Experiment gives ScVO4 (I41/amd) a volume of 11.79 Å³/atom (296 K, diffraction). ScVO4 (space group Cmcm) (temperature: 300) was studied in self-consistent phonons (a learned potential corrected by r²SCAN, on DFT's structure as the potential relaxed it when warm), where its lowest static frequency in the superlattice at 300 K by SCPH in a potential corrected to r2SCAN equals 65 cm⁻¹, its static frequency of the softest mode that doubles the cell at 300 K by SCPH in a potential corrected to r2SCAN equals 78 cm⁻¹, its static frequency of the lowest optical mode at Γ at 300 K by SCPH in a potential corrected to r2SCAN equals 139 cm⁻¹, its anharmonicity σ, with zero-point motion, at 300 K by SCPH in a potential corrected to r2SCAN equals 0.19, its volume at 300 K by SCPH in a potential corrected to r2SCAN equals 13.12 Å³ per atom and its vibrational free energy at 300 K by SCPH in a potential corrected to r2SCAN equals 51.7 meV per atom.